First-principles data

HfZrSn4S12, sheet, uniaxial Δa/a_0 = +1%, with a the shortest lattice vector
functional: PBE0@PBE
calculated band-gap energy: 2.69 eV

TlInBi2F8 (No. 8), uniaxially strained by +1% along [100]
functional: HSE06@PBE
calculated band-gap energy: 4.29 eV

TiSiO4 (No. 65), uniaxially strained by -1% along [001]
functional: PBE0
calculated band-gap energy: 3.36 eV

Y3Sc2In3N8 (No. 6), uniaxially strained by +1.5% along [010]
functional: optB88-vdW
calculated band-gap energy: 1.18 eV

NaLaSn2O6 (No. 225)
functional: GW (G0W0@PBE)
calculated band-gap energy: 3.17 eV

3R-MoSe2, (0001) plane strained biaxially by +1.5%
functional: r²SCAN+rVV10
calculated band-gap energy: 0.82 eV
experimental value: MoSe2 (R3m): optical gap = 1.54 eV (nanostructure, 1 layer, photoluminescence)

Ta2Nb3N5 (No. 166)
functional: DFT-LDA
calculated band-gap energy: 0.00 eV

cubic perovskite SrHfO3
functional: DFT-LDA
calculated band-gap energy: 3.60 eV
experimental value: band gap = 6.1 eV (cubic perovskite)

spinel Co2SiO4, (001) plane strained biaxially by -0.5%
functional: GGA-PBE
calculated band-gap energy: 0.00 eV

4H-SiC
functional: HSEsol
calculated band-gap energy: 3.10 eV
experimental value: band gap = 3.26 eV (4H, below 5 K)

MnCoPtPd (No. 25), uniaxially strained by -1.5% along [100]
functional: GGA-PBE
calculated band-gap energy: 0.00 eV

zinc-blende GaAs (F-43m), +1.5% biaxial strain in the (110) plane, other dimensions held
functional: GGA-PBE
calculated band-gap energy: 0.00 eV
experimental value: unstrained GaAs (F-43m): band gap = 1.42 eV (300 K)